{"formula": "Sc2GeTe4", "sg": "C2/m", "case": "temperature: 300", "xc": "Boltzmann equation in PET-MAD, on a structure that the potential relaxed and DFT didn't", "proportion of lattice thermal conductivity due to interband phonon tunnelling at 300 K (Boltzmann transport, machine-learned interatomic potential) [%]": 13.52, "four-phonon scattering fraction for heat-carrying phonons at 300 K (BTE, MLIP) [%]": 13.1, "cutoff MFP giving half of the total lattice thermal conductivity at 300 K by the BTE with a machine-learned force field [nm]": 11.4, "κ_lat (a axis, 300 K, MLIP-BTE) [W/m-K]": 0.90, "κL along b at 300 K (BTE, MLIP) [W/m-K]": 1.26, "c-axis lattice thermal conductivity at 300 K from the Boltzmann transport equation with a machine-learned potential [W/m-K]": 1.00}
{"formula": "monoclinic zinc tungstate", "case": "temperature: 300", "xc": "Boltzmann equation in PET-MAD, on a structure that the potential relaxed and DFT didn't", "proportion of lattice thermal conductivity due to interband phonon tunnelling at 300 K (Boltzmann transport, machine-learned interatomic potential) [%]": 11.53, "four-phonon scattering fraction for heat-carrying phonons at 300 K (BTE, MLIP) [%]": 8.0, "cutoff MFP giving half of the total lattice thermal conductivity at 300 K by the BTE with a machine-learned force field [nm]": 8.3, "κ_lat (a axis, 300 K, MLIP-BTE) [W/m-K]": 3.11, "κL along b at 300 K (BTE, MLIP) [W/m-K]": 2.01, "c-axis lattice thermal conductivity at 300 K from the Boltzmann transport equation with a machine-learned potential [W/m-K]": 5.13, "measured": "thermal conductivity 3.17 W/(m K) (along b, 300 K, steady-state longitudinal heat flow), thermal conductivity 4.54 W/(m K) (along c, 300 K, steady-state longitudinal heat flow)"}